Simulation summary

MgCdZn2S4 (R3m, rhombohedral), In dopant on a Zn site (site 2 of 2), sublattice concentration 1/8
functional: GGA-PBE
remark: doubtful
energy of substitution: 1.4 eV

HfTaNb4N6 (Amm2, orthorhombic), neutral vacant Nb site (site 2 of 4), cell size N_atoms = 24
functional: GGA-PBEsol
density of states N(E) averaged over approximately EF ± 0.4 eV: 0.282 states/eV per atom

GeC (germanium carbide) (P63/mmc, hexagonal), sheet, number of layers: 5
functional: LDA+SOC
electron affinity (EA): 4.6 eV

hexagonal argentous oxide (P-3m1, trigonal)
functional: BLYP
density of states N(E) averaged over approximately EF ± 0.4 eV: 0.607 states/eV per atom

Ru2NiPt3Al6 (Cm, monoclinic)
functional: r²SCAN
calculated density: 10.34 g/cc
average nearest-neighbor distance: 2.568 Å
cell parameter a: 8.234 Å
lattice constant b: 6.349 Å
c: 6.524 Å
conventional-cell β: 108.4 deg

Hf2TaS2Se4 (Cm, monoclinic), sheet, 1L
functional: PBE+D3(BJ)
energy of cleavage: 0.5 J m-2

NiAs2 (C2/c), (001) surface, 13.1 Å film
functional: GGA-PBE
work function φ: 4.7 eV

BiGaCS (R3m), sheet, 3 layers
functional: PBE+D3(BJ)
energy of cleavage: 0.4 J m-2

Be2Ir4GaAl (R-3m), neutral Be vacancy, 32-atom cell
functional: r²SCAN
density of states N(E) averaged over approximately EF ± 0.4 eV: 0.401 states/eV per atom

alpha-calcium
functional: PBE+D3(BJ)
calculated band gap Eg: 0.0 eV
observed: band gap = 0 eV (a metal, no gap)

CdMg3ZnTe5 (Pm, monoclinic)
functional: GGA-PBEsol
volume: 32 Å³ per atom

MgScGaC2 (P-4m2, tetragonal)
functional: rSCAN
calculated band gap Eg: 0.6 eV